DFT results

SrYSi₄N₇ (P6₃mc, no. 186) by r2SCAN => bulk modulus 185 GPa
PbSn₃Te₄ (Pm3̄m, no. 221) by r2SCAN+rVV10 => bulk modulus 46 GPa
double perovskite Ba₂YTaO₆ (Fm3̄m, no. 225) by r2SCAN => bulk modulus 151 GPa [observed: bulk modulus 157 GPa (powder, synchrotron X-ray diffraction in a diamond anvil cell)]
Ge5Te4Se (I4/mmm) by r2SCAN+rVV10 => bulk modulus 57 GPa [observed: Ge5Te4Se (alloy, R3m): bulk modulus 45 GPa (synchrotron powder XRD in a diamond anvil cell)]
NiSiO3 (C2/c) by r2SCAN+U => bulk modulus 123 GPa
ZnTa₂N₄ (Fd3̄m, no. 227) by r2SCAN => bulk modulus 223 GPa
SrNb6O16 (Amm2) by r2SCAN => bulk modulus 179 GPa
Sb₂SeS₂ (Pnma, no. 62) by r2SCAN+rVV10 => bulk modulus 20 GPa
thortveitite-type Mg₂As₂O₇ by r2SCAN => bulk modulus 114 GPa
Ba₃WO₆ (Fm3̄m, no. 225) by r2SCAN => bulk modulus 106 GPa
MnInZrF₇ (Cmcm, no. 63) by r2SCAN+U => bulk modulus 67 GPa
double perovskite Ba₂YNbO₆ by r2SCAN => bulk modulus 148 GPa
Ti₅Te₄ (I4/m, no. 87) by r2SCAN => bulk modulus 39 GPa
Ba₃TiO₅ (I4/mcm, no. 140) by r2SCAN => bulk modulus 75 GPa
GeAs₂Se₄ (R3̄m, no. 166) by r2SCAN+rVV10 => bulk modulus 38 GPa
Ba₄Zr₃TiO₁₂ (I4mm, no. 107) by r2SCAN => bulk modulus 154 GPa
Ca3Ru2O7 (Cmc21) by r2SCAN (remark: In frozen waves, with the same functional and other k-points, the mode nearest to the one at 399i cm⁻¹ lies at 101, so that frequency is doubtful) => bulk modulus 166 GPa
CsY(BH₄)₄ (I4₁/a, no. 88) by r2SCAN => bulk modulus 8.3 GPa
Hf₆Ru₇Ga₁₆ (Fm3̄m, no. 225) by r2SCAN => bulk modulus 156 GPa
La₃Mn₂Sb₃O₁₄ (R3̄m, no. 166) by r2SCAN+U => bulk modulus 163 GPa
YZnAl (P6₃/mmc, no. 194) by r2SCAN => bulk modulus 72 GPa
Li₂RhF₆ (P4₂/mnm, no. 136) by r2SCAN (remark: In frozen waves, with the same functional and other k-points, the mode nearest to the one at 516i cm⁻¹ lies at 483i, so that frequency is doubtful; In frozen waves, with the same functional and other k-points, the mode nearest to the one at 470 cm⁻¹ lies at 429, so that frequency is doubtful) => bulk modulus 57 GPa
cubic CsMgPO₄·6H₂O by r2SCAN => bulk modulus 50 GPa
Ti₃MoN₄ (Pm3̄m, no. 221) by r2SCAN => bulk modulus 310 GPa
BaCrF₆ (C2/m, no. 12) by r2SCAN+U => bulk modulus 59 GPa
NaSc(BH4)4 (Cmcm) by r2SCAN => bulk modulus 8.5 GPa
In₃SbS₆ (P2₁/m, no. 11) by r2SCAN+rVV10 => bulk modulus 31 GPa
TiSnO4 (Cmmm) by r2SCAN => bulk modulus 217 GPa
Ge3As2Se6 (R-3m) by r2SCAN+rVV10 => bulk modulus 45 GPa
ThP₂O₇ (Pa3̄, no. 205) by r2SCAN => bulk modulus 115 GPa
Bi₃FeO₆ (Cmc2₁, no. 36) by r2SCAN+U => bulk modulus 50 GPa